Simulation summary

In the lab, Si0.5Ge0.5 (diamond-type random alloy, Fd-3m) shows a highest zone-centre phonon of 490 cm⁻¹ (film, 300 K, Raman scattering). PBEsol gives SiGe (Pmma) (-0.8% uniaxial strain along [001]) (remark: without LO-TO splitting) a highest optical phonon frequency at Γ of 482 cm-1.

PET-OMat-S (machine-learned potential) predicts that an atomically thin sheet of WS2 (+3.2% uniaxial strain in its plane, at right angles to a shortest lattice vector, other dimensions held) (remark: without LO-TO splitting) has a highest optical phonon frequency at Γ of 419 cm-1.